DFT (PBE) predicts that monoclinic Al₄ISe₂S [Cm, monoclinic] has an atomic volume of 31 Å3/atom. DFT (PBE) gives monoclinic CdZnSeTe [Pm, monoclinic] an atomic volume of 30 Å3/atom. MACE-MPA-0 (machine-learned potential) gives cubic GaAlN₂ [F4̄3m, cubic] an atomic volume of 11 Å3/atom. GFN1-xTB (tight binding) predicts that tetragonal SnSiGe₂ [P4̄m2, tetragonal] (uniaxially strained by +2.4% along [001]) has an atomic volume of 26 Å3/atom. r2SCAN+D3(BJ) gives trigonal tellurium (-1.6% (0001) biaxial strain) an atomic volume of 33 Å3/atom. When unstrained Te (P3121) is measured, the volume is 33.94 Å³/atom (diffraction). DFT (PBE) gives hexagonal manganese telluride an atomic volume of 24 Å3/atom. Experiment gives it a volume of 25.08 Å³/atom (diffraction). MACE-MPA-0 (machine-learned potential) gives CdSiO3 [C2/c] (at 2 GPa) an atomic volume of 13 Å3/atom. Experiment gives CdSiO3 (P21/c) at ambient pressure a volume of 12.62 Å³/atom (293 K, diffraction). DFT-LDA predicts that trigonal Ga₅Al₃P₃As₅ [P3m1, trigonal] has an atomic volume of 21 Å3/atom. rigid-ion Morse (force field) gives tetragonal Mg₂ZrTiO₆ [P4/mmm, tetragonal] an atomic volume of 13 Å3/atom. DFT (PBEsol) predicts that rhombohedral sodium niobate [R3c, rhombohedral] has an atomic volume of 12 Å3/atom. Measurements on NaNbO3 (R3c) find a volume of 11.93 Å³/atom (84 K, diffraction). PET-OMat-S (machine-learned potential) predicts that trigonal B₂NP [P3m1, trigonal] has an atomic volume of 9 Å3/atom. PET-OMat-S (machine-learned potential) predicts that hexagonal Ti₆GaSb [P6̄m2, hexagonal] (at 5 GPa) has an atomic volume of 16 Å3/atom. PET-OMat-S (machine-learned potential) gives fcc iron an atomic volume of 10 Å3/atom. Measurements on it find a volume of 11.89 Å³/atom (diffraction). DFT (PBEsol) predicts that orthorhombic TaNbN₂ [Pmma, orthorhombic] has an atomic volume of 10 Å3/atom. CHGNet 0.3.0 (machine-learned potential) predicts that beta-NaFeO2-type magnesium silicon nitride has an atomic volume of 11 Å3/atom. DFT (PBE) predicts that orthorhombic NiGe [Pnma] (at 6 GPa) has an atomic volume of 13 Å3/atom. When NiGe (Pnma) at ambient pressure is measured, the volume is 13.40 Å³/atom (diffraction).